DFT results

## ordered Sn0.25Si0.75O2 (#156)
r2SCAN meta-GGA results
volume: 19.4 Å³ per atom

## Sc5AlN6 (C2/m), +1.6% biaxial strain in the (001) plane
DFT (PBE) results
volume: 11.3 Å³ per atom

## MnP-type nickel germanide, biaxially strained by +2% in the (010) plane
DFT (PBE) results
volume: 13.9 Å³ per atom
experiment: unstrained NiGe (Pnma): volume = 13.40 Å³/atom (diffraction)

## PtCo3SnS2 (platinum cobalt tin sulfide) (#166), uniaxial strain ε = +1.6% along [0001]
DFT (PBEsol) results
volume: 14.6 Å³ per atom

## LiAg2H6 (lithium silver hydride) (#150), biaxially strained by -3% in the (10-10) plane
DFT (PBEsol) results
volume: 8.5 Å³ per atom

## BaLa2ZrO6 (barium lanthanum zirconium oxide) (#14), uniaxial strain ε = -3% along [010]
PET-OMat-S (machine-learned potential) results
volume: 17.5 Å³ per atom

## beta-brass (CuZn)
DFT (PBE) results
volume: 13.2 Å³ per atom
experiment: volume = 12.77 Å³/atom (diffraction)

## La2VFeO6 (lanthanum vanadium iron oxide) (#14)
PBE+U results
volume: 12.6 Å³ per atom